Computed values

Task: estimate the HSE06 result for Sn5C4O (Immm) (+3% biaxial strain in the (001) plane).
Answer: DOS within ~0.2 eV of E$_F$ 0.138 states/eV per atom, strain energy per atom 25.19 meV per atom and mean in-plane stress (negative in compression) 9.410 GPa

Q: What does r²SCAN give for MgCdMn$_4$S$_2$Se$_4$ (P1) (remark: not the ground state)?
A: The orientationally averaged effective hole mass (harmonic average) is 0.371 m_e and the max. atomic spin moment m$_s$ is 4.468 Bohr magnetons.

Q: What does BLYP give for SrCu$_2$O$_3$ (Pmmn) (uniaxially strained by -2% along [001])?
A: The DOS within ~0.4 eV of E$_F$ is 0.337 states/eV per atom, the strain energy per atom is 1.739 meV per atom and the uniaxial stress (tension positive) is -1.938 GPa.

Task: estimate the PBEsol result for RuFe2ZnC (P4/mmm) (+2.4% uniaxial strain along [001]).
Answer: average volume per atom 11.4 Å^3/atom

Task: estimate the r²SCAN result for TiRhCoPb (R3m) (remark: doubtful: it includes the strain energy of another functional's geometry).
Answer: formation energy from the elements -0.26 eV per atom

Task: estimate the optB86b-vdW result for ThFe$_2$Si$_2$ (I4/mmm) (-3.6% strain along [100], no Poisson relaxation).
Answer: DOS within ~0.2 eV of E$_F$ 0.622 states/eV per atom

Q: What does GW (G₀W₀@HSE06) give for C6Br4O6Ru2 (C2/m) (at 4 GPa)?
A: The calculated direct gap E$_g$,dir is 4.815 eV.

Task: estimate the PBEsol result for double perovskite Ba$_2$CaReO$_6$ (I4/m) (remark: doubtful: the cell's symmetry or starting geometry may have kept it from a lower structure).
Answer: unit-cell parameter a 5.878 angstrom, c lattice constant 8.314 angstrom and average nearest-neighbor distance 2.145 angstrom
When it is measured, a = 5.902, c = 8.383 Å (20 K, powder X-ray diffraction).

Q: What does mBEEF give for Sc$_2$CrAuC (Cmmm) (parallel (FM) spin order)?
A: The magnetic moment is 0.49 μB per atom.

Task: estimate the LC-ωPBE result for PbVS$_3$ (Cmc2$_1$) (spin-polarized, FM).
Answer: magnetic moment 0.20 μB per atom

Task: estimate the PET-OMAD-S (machine-learned potential) result for B$_7$PAs$_2$Sb$_4$ (R3m) (remark: without LO-TO splitting).
Answer: top zone-centre optical mode 747 1/cm

Q: What does PBEsol give for Nb$_3$CrAl$_2$C$_2$ (P3m1)?
A: The DOS within ~0.2 eV of E$_F$ is 0.437 states/eV per atom, the Hill-averaged shear modulus G$_H$ is 122.2 GPa, the aggregate Young's modulus Y (VRH) is 301.1 GPa, the C11 is 335.8 GPa, the C12 is 98.84 GPa and the C13 is 127.6 GPa.

Task: estimate the r2SCAN+rVV10 result for TaTe2 (Fmm2).
Answer: DOS within ~0.2 eV of E$_F$ 0.844 states/eV per atom and Fermi velocity averaged over the Fermi surface 2.849 10⁵ m/s

Task: estimate the rev-vdW-DF2 result for GeNS$_3$ (R-3) (remark: doubtful).
Answer: DOS within ~0.2 eV of E$_F$ 0.230 states/eV per atom

Q: What does r²SCAN give for Ba$_2$ScS$_4$ (I4/mmm)?
A: The crystal density is 3.843 g cm⁻³, the average nearest-neighbor distance is 2.688 angstrom, the unit-cell parameter a is 4.952 angstrom, the c lattice constant is 15.78 angstrom and the average distance from the S site to its first coordination shell is 2.517 angstrom.

Task: estimate the PBEsol result for FrK$_2$AgAu$_2$As$_2$ (C2/m) (remark: without LO-TO splitting).
Answer: top zone-centre optical mode 230 1/cm